Compound	Symmetry	Case	Functional	Remark	Result	measured
monoclinic BaSr$_5$Se$_2$Te$_4$	C2/m, no. 12	-	DFT-r2SCAN	-	average volume per atom 36.4 A^3/atom	-
cubic MgGaBi	F-43m, no. 216	-	DFT-HSE06	-	formation energy per atom -0.07 eV per atom	-
tetragonal CdTl$_2$Cl$_2$	I4/mmm, no. 139	-	OFR2	-	theoretical lowest direct band-gap energy E$_{dir}$ 1.937 eV	-
CaSc2Au3	P4/mmm	on the lattice of CaY2Au3	SCAN+rVV10	-	theoretical energy gap 0.00 eV	-
cubic Rh$_2$ZnAl	Fm-3m, no. 225	uniaxially strained by -1% along [001]	DFT-r2SCAN	-	D$_{calc}$ 9.408 g/cm^3; nearest-neighbor distance averaged over all atoms 2.576 Å; minimum first-shell distance around Al 2.576 Å; largest Al–ligand distance in the first coordination shell 2.576 Å; mean lateral strain ε$_{lat}$ 0.313 %	-
rhombohedral Ga$_4$Al$_3$PAs$_6$	R3m, no. 160	uniaxially strained by -1.5% along [0001]	DFT-PBEsol	-	strain energy E$_s$ 2.084 meV per atom; uniaxial tensile stress (negative in compression) -1.987 GPa	-
cubic Be$_3$HgTe$_4$	P-43m, no. 215	biaxially strained by +3% in the (110) plane	DFT-PBEsol	without LO-TO splitting	highest phonon wavenumber at q = 0 (without LO–TO splitting) 463 cm-1	-
cubic HfCu$_2$In	Fm-3m, no. 225	-	DFT-r2SCAN	doubtful: two programs disagree under PBEsol	electron-phonon resistivity at 300 K 12.8 micro-ohm cm	-
trigonal Rb$_6$OTe$_2$	P-3m1, no. 164	-	PBEsol+D4	-	electron band mass 0.25 m0	-
ZnCd4In2S8	I-4m2	-	PET-OMAD-S (machine-learned potential)	-	formation energy per atom -0.62 eV per atom	-
PdAuSn2	P-3m1	-	DFT-HSE06	doubtful	avg. Fermi velocity v$_F$ 11.97 10⁵ m/s	-
rhombohedral PbGeSi$_3$	R3m, no. 160	-	DFT-PBEsol	without LO-TO splitting	highest phonon wavenumber at q = 0 (without LO–TO splitting) 446 cm-1	-
rhombohedral Hg$_3$ZnSeTe$_3$	R3m, no. 160	-	r²SCAN+D3(BJ)-ATM	-	theoretical energy gap 0.00 eV	-
tetragonal HfTiMnCo	P4mm, no. 99	-	PET-OMat-S (machine-learned potential)	-	formation energy per atom -0.35 eV per atom	-
Ta4Nb4MnFe	Cmmm	-	vdW-DF-cx	-	DOS near E$_F$ (about ±0.2 eV) 0.786 states/eV per atom	-
CaPdRuSiGe	C2221	-	rMS-RPBEl	-	DOS near E$_F$ (about ±0.4 eV) 0.382 states/eV per atom; energy relative to the composition-weighted average of CaPdRuGe$_2$ and CaPdRuSi$_2$ in their I-4m2 forms -0.756 meV per atom	-
Zr4Ta4CuAu3	I4mm	-	DFT-PBEsol	without LO-TO splitting	highest phonon wavenumber at q = 0 (without LO–TO splitting) 205 cm-1	-
cubic Y$_2$Sc$_6$O	Fm-3m, no. 225	-	DFT (LDA)	doubtful: it includes the strain energy of another functional's geometry	formation energy per atom -0.71 eV per atom	-
trigonal potassium hexachlorostannate	P-3m1, no. 164	-	DFT (LDA)	doubtful: it relaxed to a cell whose proportions differ from the given one's by over 8%	average volume per atom 25.0 A^3/atom	K2SnCl6 (P4/mnc): volume 27.61 Å³/atom (diffraction)
YRhInGa4	P4/mmm	-	DFT (LDA)	doubtful: it includes the strain energy of another functional's geometry	formation energy per atom -0.59 eV per atom	-
tetragonal Sc$_4$ZrTiIn$_6$	I4/mmm, no. 139	-	DFT-r2SCAN	-	spin polarisation of the electronic states near the Fermi level 18.47 %; maximum spin magnetic moment on a single atom 1.034 μB	-
tetragonal Pd$_2$AgSn	P4/mmm, no. 123	-	DFT-PBEsol	-	formation energy per atom -0.33 eV per atom	-
monoclinic Zn$_2$Cd$_2$SSe$_2$Te	Cm, no. 8	-	DFT-r2SCAN	-	energy relative to the composition-weighted average of Zn$_4$SSe$_2$Te and Cd$_4$SSe$_2$Te in their Cm forms 16.76 meV per atom	-
hexagonal TaRuCo	P6$_3$/mmc, no. 194	-	PET-OMat-S (machine-learned potential)	-	Voigt–Reuss–Hill shear modulus 95.49 GPa; modulus of elasticity (Hill average) 253.2 GPa; elastic tensor component C$_{11}$ 397.1 GPa; elastic tensor component C$_{12}$ 193.8 GPa; elastic tensor component C$_{13}$ 148.3 GPa; elastic tensor component C$_{33}$ 407.4 GPa	-
rhombohedral Mg$_6$ZnO$_7$	R-3m, no. 166	-	PET-OMat-S (machine-learned potential)	-	Voigt–Reuss–Hill shear modulus 101.9 GPa; modulus of elasticity (Hill average) 250.5 GPa; elastic tensor component C$_{11}$ 310.4 GPa; elastic tensor component C$_{12}$ 83.33 GPa; elastic tensor component C$_{13}$ 68.38 GPa; elastic tensor component C$_{33}$ 326.3 GPa	-
orthorhombic MgTi$_5$Al$_2$	Cmmm, no. 65	-	EAM (force field)	-	average volume per atom 18.5 A^3/atom	-
monoclinic Ge$_6$S$_2$Se$_3$Te	C2/m, no. 12	-	optB88-vdW	doubtful: it includes the strain energy of another functional's geometry	formation energy per atom -0.26 eV per atom	-
orthorhombic Ni$_4$MnCu$_3$	Fmm2, no. 42	-	DFT-PBEsol	-	average volume per atom 11.0 A^3/atom	-
cubic MnPt$_2$Ga	Fm-3m, no. 225	-	DFT-r2SCAN	-	DOS near E$_F$ (about ±0.2 eV) 0.449 states/eV per atom; avg. Fermi velocity v$_F$ 7.523 10⁵ m/s; spin polarisation of the electronic states near the Fermi level -17.79 %; maximum spin magnetic moment on a single atom 4.113 μB	-
orthorhombic Li$_2$HgSiS$_2$Se$_2$	Fmm2, no. 42	-	PET-MAD-S 1.6+D3(BJ) (machine-learned potential)	-	softest optical mode frequency at q = 0 (negative if unstable) 42.45 cm-1	-
cubic HfPd$_3$	Pm-3m, no. 221	-	DFT-r2SCAN	-	average volume per atom 15.8 A^3/atom	HfPd3 (P63/mmc): volume 15.57 Å³/atom (diffraction)
tetragonal AlBAs$_2$	P-4m2, no. 115	biaxially strained by -0.75% in the (001) plane	DFT-PBEsol	-	softest optical mode frequency at q = 0 (negative if unstable) 68.84 cm-1	-